According to DFT-PBE, the (100) surface plane of tetragonal CaLi2GeO4 (I-42m) (12.8 Å film) (remark: doubtful: it includes the strain energy of another functional's geometry) has a surface energy of 0.95 J/m2.

According to DFT-PBEsol, the (110) surface plane of monoclinic CuP2 (P2_1/c) (7.1 Å film) has a surface energy of 0.83 J/m2.

According to DFT-PBEsol, the (111) surface of diamond-cubic Ge (Fd-3m) (6.7 Å film, hydrogen-capped) has a computed band gap of 0.52 eV.

At the DFT-PBE level, V_{C}^× in 2H-SiC (36-atom cell, C-rich) shows a formation energy of 4.73 eV.

At the DFT-PBEsol level, HfOTe (P3m1) shows a lattice constant a of 3.538 Å, a lattice constant c of 5.369 Å, a density of 9.187 g/cm³, a mean distance to the nearest neighbour of 2.368 Å and a shortest distance between two atoms of 2.116 Å.

Experiment gives HfO2 (phase not stated) a band gap of 5.6 eV (approximate, gate dielectric). At the HSE06@PBE level, the (100) surface of HfO2 (Pca21) (7.8 Å film) shows a computed band gap of 5.93 eV.

According to DFT-PBE, the (100) surface plane of orthorhombic WTi (Cmmm) (6.3 Å film) (remark: doubtful: it includes the strain energy of another functional's geometry) has a surface energy of 2.73 J/m2.

At the DFT-PBEsol level, monoclinic SbAs2P (Pm) shows a density of 5.574 g/cm³, a mean distance to the nearest neighbour of 2.488 Å, a mean distance from P to its 3 nearest neighbours of 2.447 Å and a mean distance from Sb to its 3 nearest neighbours of 2.716 Å.

Measurements on BaSe (cubic, Fm-3m) find an electron affinity of 0.95 eV (298 K). At the r²SCAN+D3(BJ) level, the (001) surface plane of rocksalt BaSe (Fm-3m) (13.3 Å film) shows an electron affinity of 2.12 eV.

At the r²SCAN+rVV10 level, a sheet of hexagonal InTe (P6_3/mmc) (1 layer) shows a formation energy of -0.38 eV/atom.

At the DFT-PBEsol level, a neutral Ti interstitial in BaTiSi3O9 (P-6c2) (28-atom cell, from the pure elements) shows a formation energy of 3.94 eV.

At the PET-OMat-S (machine-learned potential) level, Au_{Zn} (site 4 of 5) in monoclinic Zn5S4Se (Cm) (1 in 15) shows a substitution energy of 2.32 eV.

In experiments on PdMnGe (P-62m), a = 6.639, c = 3.577 Å (diffraction). According to DFT-PBEsol, hexagonal PdMnGe (P-62m) has a lattice constant a of 7.032 Å and a lattice constant c of 2.985 Å.

According to PET-OMAD-S (machine-learned potential), the (110) surface plane of B1 CdS (13.3 Å film) has a surface energy of 0.73 J/m2.

At the DFT-PBE level, a neutral Zn-on-Cd antisite (site 5 of 5) in Cd5ZnSSe5 (Pm) (24-atom cell, from the pure elements) shows a formation energy of -0.13 eV.

According to rev-vdW-DF2, rutile VO2 (P42/mnm) has a density of states within about 0.2 eV of the Fermi level of 0.533 states/eV per atom, a spin polarisation near the Fermi level of 92.58 % and a largest spin moment on one atom of 1.033 μB.

According to DFT-r2SCAN, triclinic Ga2InPSbAs (P1) has a density of 5.214 g/cm³, a mean distance to the nearest neighbour of 2.458 Å, a mean distance from As to its 4 nearest neighbours of 2.528 Å and a mean distance from Sb to its 4 nearest neighbours of 2.674 Å.

At the MACE-MPA-0+D3(BJ) (machine-learned potential) level, P_{S} (site 4 of 4) in monoclinic MoSSe (Cm) (1 in 8) shows a substitution energy of 1.66 eV.

According to PBE+D3(BJ), a sheet of rhombohedral BiSbSTe2 (R3m) (2 layers) (remark: doubtful) has an ionization potential of 4.47 eV.

At the DFT-PBE level, the (11-20) surface plane of rhombohedral Al2PAs (R3m) (5.9 Å film) (remark: doubtful: it includes the strain energy of another functional's geometry) shows a surface energy of 0.84 J/m2.

At the DFT-PBEsol level, the (110) surface plane of orthorhombic CuSi2N3 (Cmc2_1) (4.7 Å film) shows an ionization potential of 5.67 eV.

According to PBE+D3(BJ), MgZnCl4 (P2/m) has a lowest optical phonon at the zone centre (negative if imaginary) of 81.54 cm⁻¹ and a mean electronic relative permittivity of 3.226.

According to DFT-PBE, the (11-20) surface of L11 NiCu (R-3m) (4.9 Å film) (remark: doubtful) has a density of states within about 0.2 eV of the Fermi level of 1.351 states/eV per atom.

At the DFT-PBE level, triclinic BiSbAsPO10 (P1) shows a volume of 14.2 Å³/atom.

At the DFT-PBEsol level, cubic NiTaSi (F-43m) shows a density of states within about 0.2 eV of the Fermi level of 0.714 states/eV per atom and a mean Fermi velocity of 3.892 10⁵ m/s.

At the DFT-PBEsol level, monoclinic HgCd2Mg2Se5 (C2) shows a formation energy of -0.75 eV/atom.

At the DFT-PBEsol level, a sheet of W3MoTe8 shows a formation energy of -0.09 eV/atom.

According to DFT-PBE, TiPtSi2 (Pmn21) has a lattice constant a of 4.045 Å, a lattice constant b of 5.655 Å, a lattice constant c of 5.112 Å, a density of 8.495 g/cm³, a mean distance to the nearest neighbour of 2.564 Å and a shortest distance between two atoms of 2.541 Å.

At the DFT-PBE level, rhombohedral HfSrCO (R3m) shows a lattice constant a of 3.437 Å, a lattice constant c of 17.88 Å, a density of 8.008 g/cm³, a mean distance to the nearest neighbour of 2.369 Å and a shortest distance between two atoms of 2.229 Å.

According to DFT-r2SCAN, Nb_{Li}^× (site 2 of 2) in rhombohedral NbTaLi2S6 (R3) (30-atom cell) (remark: doubtful: the moment doesn't fit the electron count, so bands are partly filled on this k-mesh) has a net spin moment of the cell of 0.875 μB and a largest spin moment on one atom of 0.514 μB.

At the HSE06@PBE level, the (11-20) surface plane of rhombohedral perovskite AlBiO3 (8.0 Å film) shows an ionization potential of 6.58 eV.

According to DFT-PBEsol, a neutral H vacancy (site 2 of 4) in AlH3 (Pnnm) (48-atom cell) has a net spin moment of the cell of 1 μB and a largest spin moment on one atom of 0.085 μB.